Computed values

crystal & symmetry & lab value & theory & remark & ΔHf [eV atom⁻¹] \\
\hline
Hf1 Se6 Sn1 Zr1 & P3m1, No. 156 & - & DFT (r2SCAN) & - & -0.8 \\
Hg3 Mg1 S1 Se3 & P3m1, No. 156 & - & SG4 & - & -0.4 \\
Nb1 Ni1 & P4/mmm, No. 123 & Nb6.5Ni6.5 (alloy, R-3m): formation enthalpy = -293.8 kJ/mol, or -0.2342 eV/atom (calorimetry) & DFT (LDA) & - & -0.2 \\
C7H6BrN3O4S2 & P1, No. 1 & - & r2SCAN+D3(BJ)-ATM & - & -0.3 \\
Ag5 Cr1 P1 & P4/mmm, No. 123 & - & MACE-MPA-0 (machine-learned potential) & not the ground state & 0.3 \\
Hf1 S2 Se4 Ta2 & P3m1, No. 156 & - & rev-vdW-DF2 & - & -1.0 \\
GaSbSe2Te & P3m1 & - & rev-vdW-DF2 & - & -0.3 \\
RhRu7 & Fm-3m & - & revTPSS & doubtful: it includes the strain energy of another functional's geometry & 0.1 \\